Simulation summary

formula; space group; system; functional; remark; result; expt.
monoclinic Al2 B1 P3; Cm; V_Al^0 center (site 2 of 4), calculated in a cell of 72 atoms; LDA; -; "calculated largest energy gap near the Fermi level 0.474 eV; calculated HOMO-LUMO energy gap ΔEHL 0.000 eV"; -
tetragonal hafnium titanate; P-421m; -; r2SCAN; -; "calculated largest energy gap near the Fermi level 2.721 eV; calculated HOMO-LUMO energy gap ΔEHL 2.721 eV"; HfTiO4 (orthorhombic, Pbcn): optical gap 3.42 eV (nanostructure, nanocrystalline sputtered film, allowed indirect transition, optical transmission)
rhombohedral Ba3 Ni1 O4; R-3c; Ti_Ni center, sublattice concentration 1/4; DD-RSH-CAM; doubtful; calculated largest energy gap near the Fermi level 2.704 eV; -
trirutile-type magnesium tantalate; -; Mn_Mg center, sublattice concentration 1/4; HSE06; -; "calculated largest energy gap near the Fermi level 2.940 eV; calculated HOMO-LUMO energy gap ΔEHL 2.940 eV; net spin magnetic moment per cell 5 Bohr magnetons"; MgTa2O6 (P42/mnm): optical gap 4.28 eV (at an unstated temperature, from the absorption edge in transmission, on a single crystal)